Calculated properties

r²SCAN+SOC run on CuGaW2O6 [#146], (0001) plane strained biaxially by +1.6% finished: average volume per atom = 10.6 Å^3/atom
HSE06 run on Ta3Cu [P4/mmm] finished: average volume per atom = 16.6 Å^3/atom
PET-OMat-S (machine-learned potential) run on Zr2Ti2GeSi [#99], (001) plane strained biaxially by -1% finished: average volume per atom = 17.7 Å^3/atom
HSE06 run on PdNi2AuSn2 [#65] finished: average volume per atom = 17.7 Å^3/atom
PBEsol run on Sc2GaN3 [#139], at 6 gigapascals finished: average volume per atom = 10.4 Å^3/atom
SevenNet-l3i5+D3(BJ) (machine-learned potential) run on SiBr3 [R-3], at 4 GPa finished: average volume per atom = 26.2 Å^3/atom [measured: SiBr3 (C2/m) at ambient pressure: volume = 33.76 Å³/atom (173 K, diffraction)]
PBEsol run on MgGeSb2 [I-42d] finished: average volume per atom = 31.1 Å^3/atom
PBEsol run on MgAlGaO4 [#74] finished: average volume per atom = 10.0 Å^3/atom
r²SCAN+SOC run on CdSn3Te4 [P4/mmm] finished: average volume per atom = 31.2 Å^3/atom
LDA run on Co2TiSi2 [I4/mmm] finished: average volume per atom = 12.2 Å^3/atom
PET-OMAD-S (machine-learned potential) run on Y3AlN [#221] finished: average volume per atom = 21.1 Å^3/atom
rMS-RPBEl run on Ti4MoCu3 [#99] finished: average volume per atom = 14.7 Å^3/atom
PET-OMAD-S (machine-learned potential) run on TiNb2Ru2N5 [#156] finished: average volume per atom = 10.2 Å^3/atom
optB86b-vdW run on V5RuSi2 [#115] finished: average volume per atom = 12.7 Å^3/atom
HSE06 run on BaPtGe3 [#42] finished: average volume per atom = 21.5 Å^3/atom [measured: BaPtGe3 (I4mm): volume = 21.31 Å³/atom (293 K, diffraction)]
MACE-MPA-0+D3(BJ) (machine-learned potential) run on BS (boron monosulfide) [#164] finished: average volume per atom = 13.5 Å^3/atom
BEEF-vdW run on chalcopyrite copper thiogallate [#122] finished: average volume per atom = 19.5 Å^3/atom [measured: volume = 18.75 Å³/atom (diffraction)]
PBEsol run on Sc4InN5 [Immm] finished: average volume per atom = 11.5 Å^3/atom
PBEsol run on La2Ru4ZnGe3 [P-4m2] finished: average volume per atom = 18.2 Å^3/atom
r2SCAN run on In4BP5 [R3m] finished: average volume per atom = 23.0 Å^3/atom
PBEsol run on Mg3ZnO4 [Cmmm], +2% biaxial strain in the (001) plane finished: average volume per atom = 9.7 Å^3/atom
mBEEF run on Zr2MoN [#71] finished: average volume per atom = 16.5 Å^3/atom
PET-OMAD-S+D3(BJ) (machine-learned potential) run on BaSrMgAs2 [Cmc21] finished: average volume per atom = 28.2 Å^3/atom
LDA run on MgLa2TiO6 [#148] finished: average volume per atom = 11.8 Å^3/atom [measured: MgLa2TiO6 (P21/c): volume = 12.10 Å³/atom (diffraction)]
SevenNet-l3i5 (machine-learned potential) run on Ba2NiN2 [Fmmm] finished: average volume per atom = 22.0 Å^3/atom
PBEsol run on spinel ZnGa2O4 [Fd-3m], at 1.5 GPa finished: average volume per atom = 10.3 Å^3/atom
LDA run on BeZn3S4 [#215], under uniaxial strain of -0.8% in the [001] direction finished: average volume per atom = 17.3 Å^3/atom
MS2 run on CsBeAs [#187] finished: average volume per atom = 26.2 Å^3/atom
LDA run on B1 titanium(IV) carbide finished: average volume per atom = 9.6 Å^3/atom [measured: volume = 10.13 Å³/atom (diffraction)]
MACE-MPA-0 (machine-learned potential) run on SnSe2 (stannic selenide) [#227] finished: average volume per atom = 27.9 Å^3/atom [measured: SnSe2 (P-3m1): volume = 25.74 Å³/atom (diffraction)]
PBEsol run on MgCd2S2Se [#119], (001) plane strained biaxially by +2.4% finished: average volume per atom = 25.3 Å^3/atom
r2SCAN run on K2NaAu3C6 [#12] finished: average volume per atom = 21.8 Å^3/atom